Simulation summary

Calculations on Mn₂CoAu (P4/mmm, No. 123) with SevenNet-0 (machine-learned potential) (remark: not the ground state; doubtful: it relaxed to a cell whose proportions differ from the given one's by over 8%; without LO-TO splitting) yield a highest zone-center phonon of 271 cm⁻¹.
In experiments on GaP (P63mc), the band gap is 2.19 eV (nanostructure, film, 10 K, photoluminescence excitation). Calculations on a neutral H interstitial in wurtzite GaP (P63mc) (36-atom cell) with DFT-PBEsol yield a calculated widest gap near the Fermi level of 0.822 eV and a calculated gap between filled and empty levels of 0.000 eV.